At the GGA-PBEsol level, a sheet of In3Sb3SeS5Te3 shows a mean distance to the nearest neighbour of 2.742 Å, a height between the outermost atoms of 6.464 Å, a lattice constant a of 6.852 Å, a mean distance from Se to its 3 nearest neighbours of 2.890 Å and a mean distance from S to its 3 nearest neighbours of 2.680 Å. At the r²SCAN level, cubic K2PtBr6 [Fm-3m] shows a volume of 31.0 Å³/atom. Experimentally, K2PtBr6 (Fm-3m) has a volume of 30.80 Å³/atom (diffraction). According to PBE+D3(BJ), a sheet of trigonal SnSSe [P3m1] (thickness 1 layer) (remark: doubtful) has an electron affinity of 5.05 eV. At the WC level, tetragonal ZnInGaTe4 [I-4] shows a hole mass (harmonic mean over directions) of 0.173 m_e and an energy of mixing from ZnIn2Te4 and ZnGa2Te4 in the I-4 structure of 1.084 meV/atom. At the GGA-PBE level, hcp Tb [P63/mmc] (remark: doubtful: the cells may be in different spin or electronic states, so their differences needn't come from the stated change) shows a density of states within about 0.2 eV of the Fermi level of 3.516 states/eV per atom, a mean Fermi velocity of 1.084 10⁵ m/s, a spin polarisation near the Fermi level of -76.24 % and a largest spin moment on one atom of 6.748 μB. In experiments on it, the ordered moment is 9.5 μB (hcp, for Tb, neutron diffraction). According to vdW-DF-C09, L12 Pt3Ga has a density of states within about 0.4 eV of the Fermi level of 0.612 states/eV per atom. At the GGA-PBEsol level, substitutional silicon on the indium site (site 2 of 2) in tetragonal In2GaAlN4 [I-4] (1 out of 8) shows a lattice constant a of 4.694 Å, a lattice constant c of 9.209 Å, a mean distance from the doped site to its 4 nearest neighbours of 1.815 Å and a change in volume per atom of -2.350 %. At the r2SCAN+rVV10 level, a neutral missing germanium atom in hexagonal ordered Ge0.5Si0.5C [P-6m2] (36 atoms per supercell) shows a theoretical gap between filled and empty levels of 0.000 eV. At the GGA-PBE level, a sheet of Hf3Se5Te shows an electron affinity of 4.87 eV. At the GGA-PBEsol level, substitutional bismuth on the germanium site in rhombohedral BeGeAs2 [R3m] (1 out of 7) shows a density of states within about 0.4 eV of the Fermi level of 0.126 states/eV per atom. According to PW91, the (100) surface plane of tetragonal ordered PbS0.5Se0.5 [P4/nmm] (d_slab = 8.6 Å) has an electron affinity of 3.50 eV. At the PW91 level, In substituting for Ge (site 4 of 6) in SnGe6Pb [P3m1] (1 in 24) (remark: doubtful: it includes the strain energy of another functional's geometry) shows a substitution energy of 0.07 eV.